Calculated properties

Formula	Symmetry	System	measured	Theory	Volume [Å³ per atom]
Cu₂HgSnS₄	I-42m	-	-	PET-OMat-S (machine-learned potential)	21.9
3R-MoSSe	R3m	-	-	LDA	18.0
HfSi	P6₃/mmc	-	HfSi (Pnma): volume = 16.97 Å³/atom (diffraction)	r2SCAN	23.7
FeSi-type RuSi	P2₁3	+2.25% (001) biaxial strain	-	PBEsol	13.2
V₄AuSnC₂	P-6m2	-	-	PET-OMAD-S (machine-learned potential)	12.6
CoNi3Ag2	P2/m	-	-	r2SCAN	12.9
beta-Sn	I4₁/amd	+1.2% (100) biaxial strain	unstrained Sn (I41/amd): volume = 27.06 Å³/atom (298 K, diffraction)	r2SCAN+D3(BJ)-ATM	27.4
ordered Cd₀.₂₅Hg₀.₇₅Te	R3m	under 1 GPa pressure	-	HISS	33.9
GeSi₅	P3m1	-1.5% (0001) biaxial strain	-	r2SCAN	20.0
ordered Ge₀.₂₅Sn₀.₁₂₅Si₀.₆₂₅	Cm	-	-	MACE-MPA-0 (machine-learned potential)	24.0
La₃Te₂S	P-3m1	under 6 GPa pressure	-	PET-OMat-S (machine-learned potential)	28.5
BiSbTe5	Cm	-	-	rVV10	37.3
PbSn₃Te₄	Cmmm	-	-	LDA	30.9
Rh₂B	Pnnm	-	-	r2SCAN	11.9
Cd₆S₄SeTe	P3m1	-	-	PET-OMat-S (machine-learned potential)	28.3
YTiN	P4/nmm	-	-	TM	16.0
Ag₂ScF₅	Immm	-	-	r2SCAN	14.4
SnGe₂C	R3m	-	-	HSE06	19.3
CuAuAl2O4	P-6m2	1 + 1 superlattice	-	r2SCAN	10.5
InBiS₃	C2/m	-	-	rVV10	26.1
FeSi2	Fm-3m	+0.5% biaxial strain in the (111) plane	unstrained FeSi2 (P4/mmm): volume = 12.47 Å³/atom (diffraction)	r2SCAN+rVV10	12.7
Bi₂O₂Te	I4/mmm	under uniaxial strain of +3% in the [001] direction	-	r2SCAN	20.7
ScZr₃O	Pm-3m	-	-	LAK	19.8
Na₂LiInBr₂Cl₄	P1	under uniaxial strain of +1.6% in the [100] direction	-	PET-OMat-S (machine-learned potential)	28.0
FrCsAt₂	P4/mmm	-	-	r2SCAN+rVV10+SOC	51.4
SrSi2	P63mc	-	SrSi2 (P4332): volume = 23.04 Å³/atom (diffraction)	PBEsol	23.6
Ti₂NiAu	P4mm	+1.2% (100) biaxial strain	-	MACE-MPA-0 (machine-learned potential)	15.4
skippenite (Bi2Se2Te)	R-3m	at 3 GPa	Bi2Se2Te (R-3m) at ambient pressure: volume = 29.43 Å³/atom (diffraction)	rev-vdW-DF2	28.8
CaAg₂Se₂	P-3m1	-	-	r2SCAN+SOC	23.1
KNaS	P63/mmc	-	-	r2SCAN	25.4
InGaAlP₃	Imm2	-	-	r2SCAN	22.1
V₂B₃	Cmcm	under uniaxial strain of +2% in the [100] direction	unstrained V2B3 (Cmcm): volume = 8.41 Å³/atom (diffraction)	r2SCAN+rVV10	8.3